Calculated properties

Calculations on SiPdGe [P4/nmm] with LDA yield a computed band gap of 0.0 eV.
Calculations on Li2PbNBi [P4mm] with PBEsol yield a computed band gap of 0.0 eV.
Calculations on C-type gadolinium sesquioxide with PBE yield an a-axis length of 10.85 Å, a calculated density of 7.533 g/cm3 and a mean nearest-neighbour (NN) spacing of 2.305 Å. Experiment gives it a = 10.815 Å (single crystal, 300 K, single-crystal X-ray diffraction) and a density of 7.407 g/cm³ (291 K, pycnometry).
Calculations on ScZn2SbO6 [Fm-3m] with PBE yield a calculated density of 5.146 g/cm3, a mean nearest-neighbour (NN) spacing of 2.137 Å, an a-axis length of 7.979 Å and an avg. NN distance at the Zn site (12 neighbors) of 2.821 Å.
With PBEsol, we obtain for SnAl2 [P-3m1] a ΔE_f of 0.2 eV per atom.
With rSCAN, we obtain for CoNi2Si6 [P-3m1] an average DOS within approximately ±0.2 eV of the Fermi level of 0.163 states/eV per atom.
Calculations on a two-dimensional crystal of GeBiSbTe4 (under an in-plane biaxial strain of -2%) with HSE06 yield a computed band gap of 0.7 eV.
With PBEsol, we obtain for Fe2Si3 [P-4c2] (+2.25% (001) biaxial strain) a V/N of 12 Å^3/atom.
With PBE, we obtain for 4H-carborundum (+0.8% (0001) biaxial strain) a wavenumber of the lowest-lying optical phonon at the Brillouin zone centre (negative if imaginary) of 190.9 cm-1 and an average ε_∞ of 7.162. Measurements on unstrained SiC (4H, P63mc) find an electronic permittivity of 6.78 (along c).
Calculations on ordered TiSi0.5Ge0.5 [Pmmm] (+2% (001) biaxial strain) with PET-OMat-S (machine-learned potential) yield a V/N of 16 Å^3/atom.
Calculations on berlinite (aluminium orthophosphate) with PBE0@PBE yield a computed band gap of 8.5 eV. As measured, AlPO4 (phase not stated) has an optical gap of 8.1 eV.
Calculations on a two-dimensional crystal of Ge3BiSb5Te12 with PBEsol yield a ΔE_f of -0.1 eV per atom.